We ran PBEsol on KInS2 (space group I-42d) and found that its volume is 28.3 Å³ per atom. As measured, KInS2 (C2/c) has a volume of 27.91 Å³/atom (diffraction).
When Ir is calculated with LDA, the volume is 13.8 Å³ per atom. In experiments on it, the volume is 14.15 Å³/atom (diffraction).